{"compound": "orthorhombic In", "space_group": "No. 70", "method": "r²SCAN", "electrons per atom (filled shells, In 5s)": 1.3, "band centre from the Fermi level (filled shells, In 5s) [eV]": -4.52, "electrons per atom (filled shells, In 5p)": 1.7, "band centre from the Fermi level (filled shells, In 5p) [eV]": -3.52}
{"compound": "MgZn2-type W₂Ni₃Si", "method": "r²SCAN", "plasma frequency [eV]": 2.97, "rms Fermi velocity [×10⁵ m/s]": 2.46, "resistivity times mean free path [×10⁻¹⁶ Ω m²]": 14.7, "lowest plasma frequency [eV]": 2.88, "highest plasma frequency [eV]": 3.15, "resistivity times mean free path along best axis [×10⁻¹⁶ Ω m²]": 13.0}
{"compound": "monoclinic Ge2 O7 Sr1 V1", "space_group": "No. 5", "method": "r²SCAN+U shifted to the HSE06 gap", "refractive index at 589 nm (along b)": 1.93, "refractive index at 589 nm (at 44° from c)": 1.94, "refractive index at 589 nm (at 36° from a)": 2.06}
{"compound": "NiIrTe6", "space_group": "R-3", "method": "r²SCAN", "mean Bader charge (Ni) [e]": 0.07, "mean Bader charge (Ir) [e]": -0.43, "mean Bader charge (Te) [e]": 0.06}
{"compound": "orthorhombic Mo1 O6 Sr2 V1", "space_group": "No. 65", "method": "r²SCAN+U", "mean electron mass [electron masses]": 1.30}
{"compound": "monoclinic Ca2 N3 V1", "space_group": "No. 15", "observed": "volume = 14.09 Å³/atom (293 K, diffraction)", "method": "r²SCAN", "volume [Å³ per atom]": 14}
{"compound": "hexagonal Sr1 Y1 Zn4", "space_group": "No. 191", "method": "r²SCAN", "width of hyperbolic range [eV]": 0.00, "mean interband ε2 from 800 to 2500 nm": 26}
{"compound": "cubic Mg6 Ni16 Si7", "space_group": "No. 225", "method": "r²SCAN", "mean Bader basin volume (Mg) [Å³]": 5.7, "mean Bader basin volume (Ni) [Å³]": 14.1, "mean Bader basin volume (Si) [Å³]": 13.1}
{"compound": "Ba3(Te2O5)(TeO3)Br2", "space_group": "Pnma", "method": "HSE06", "calculated band gap [eV]": 4.5}
{"compound": "tetragonal Cu1 K4 O2 Rb1 Se1", "space_group": "No. 123", "method": "r²SCAN+rVV10", "quadrupole coupling size (K) [MHz]": 8.33, "highest NQR line (K) [MHz]": 4.17, "field gradient Vzz (Cu) [×10²¹ V/m²]": -9.84, "field gradient's asymmetry (Cu)": 0.00, "quadrupole coupling size (Cu) [MHz]": 52.4, "highest NQR line (Cu) [MHz]": 26.2}
{"compound": "monoclinic C₇H₅ClN₂O₃", "space_group": "No. 14", "method": "r²SCAN+rVV10", "mean Bader charge (C) [e]": 0.28, "mean Bader charge (H) [e]": 0.28, "mean Bader charge (O) [e]": -0.75, "mean Bader charge (N) [e]": -0.48, "mean Bader charge (Cl) [e]": -0.16}
{"compound": "cubic Ba2 Bi1 O6 Pt1", "space_group": "No. 225", "method": "HSE06", "calculated band gap [eV]": 0.0}
{"compound": "cubic Ir1 Mg1 Sc1 Zr1", "space_group": "No. 216", "method": "r²SCAN", "mean Bader charge (Sc) [e]": 1.53, "mean Bader charge (Mg) [e]": 1.38, "mean Bader charge (Zr) [e]": 1.21, "mean Bader charge (Ir) [e]": -4.12}
{"compound": "Ag3Sn4", "space_group": "C2/m", "method": "r²SCAN", "mean Bader basin volume (Ag) [Å³]": 21.0, "mean Bader basin volume (Sn) [Å³]": 26.4}
{"compound": "tetragonal Au2 Ca1 Ge1 Sn1", "space_group": "No. 129", "method": "r²SCAN", "states at the Fermi level per eV per atom of its element (Ca 3d)": 0.26, "states at the Fermi level per eV per atom of its element (Au 5d)": 0.11, "states at the Fermi level per eV per atom of its element (Sn 5s)": 0.095, "states at the Fermi level per eV per atom of its element (Sn 5p)": 0.36, "states at the Fermi level per eV per atom of its element (Ge 4s)": 0.043, "states at the Fermi level per eV per atom of its element (Ge 4p)": 0.55}
{"compound": "triclinic C₁₁H₁₃N₂O₂PS", "space_group": "No. 2", "method": "r²SCAN+rVV10", "energy above hull [meV/atom]": 201, "cohesive energy [eV/atom]": 4.80, "density [g/cm³]": 1.53}